First-principles data

Sc3TaO7 (space group C2221), +2% biaxial strain in the (001) plane
functional: revTPSS
mean electron mass: 1.64 m_e

hcp copper
functional: DFT-LDA
density of states within about 0.2 eV of the Fermi level: 0.315 states/eV per atom
mean Fermi velocity: 9.804 10⁵ m/s

ZrTiS4 (space group P21212)
functional: GFN1-xTB (tight binding)
volume: 20 Å³/atom

Sn2SeTe, freestanding sheet, in the Ge2SeTe lattice
functional: DFT-LDA
density of states within about 0.2 eV of the Fermi level: 0.239 states/eV per atom

InGa3TeSe3 (space group P3m1), +1% biaxial strain in the (0001) plane
functional: HSE06 hybrid DFT
theoretical smallest direct gap: 0.595 eV

CuCrS2 (copper chromium disulfide) (space group R3m), +1% (0001) biaxial strain
functional: DFT (PBEsol)
remark: doubtful
mean in-plane stress, positive in tension: 1.619 GPa

SnSiO4 (space group P2), pressurized to 3 GPa
functional: DFT-LDA
mean electron mass: 0.36 m_e

Cs2KYCl6 (space group Fm-3m)
functional: DFT (PBEsol)
remark: doubtful: the result may have an error that comes from the set-up or the analysis
mean electron mass: 0.83 m_e

NiSe (space group P42/mmc), +1.5% uniaxial strain along [001]
functional: DFT (PBEsol)
remark: without LO-TO splitting
top optical phonon: 316 cm-1

famatinite Ga3AlAs4, under uniaxial strain of +1% in the [100] direction
functional: SCAN
mean electron mass: 0.06 m_e

tiemannite (mercury selenide), +4.5% (001) biaxial strain
functional: PET-OMAD-S (machine-learned potential)
remark: without LO-TO splitting
top optical phonon: 124 cm-1
expt.: unstrained HgSe (F-43m): highest zone-centre phonon = 132 cm⁻¹ (far-infrared reflectivity)

VFe3N (space group Pm-3m)
functional: MACE-MPA-0 (machine-learned potential)
volume: 10 Å³/atom

FePtPdNi (space group P2/m), under uniaxial strain of +4.5% in the [100] direction
functional: DFT (PBEsol)
longest distance from Ni to its first shell of neighbours: 2.704 Å
mean transverse strain: -1.202 %

W4S3Se5 (space group P3m1), +1.5% (0001) biaxial strain
functional: PBE+D3(BJ)
lattice constant a: 3.278 Å
lattice constant c: 24.90 Å
density: 8.790 g/cm³
mean distance to the nearest neighbour: 2.482 Å
shortest distance from W to its first shell of neighbours: 2.426 Å
longest distance from W to its first shell of neighbours: 2.542 Å

RbKHgO2 (space group I4mm), under uniaxial strain of +1.2% in the [001] direction
functional: PET-OMAD-S+D3(BJ) (machine-learned potential)
energy relative to the unstrained cell: 0.649 meV/atom
uniaxial stress, positive in tension: 0.790 GPa

Mo2SSe3 (space group Pmn21), -2.4% biaxial strain in the (001) plane
functional: rev-vdW-DF2
remark: doubtful
mean electron mass: 0.49 m_e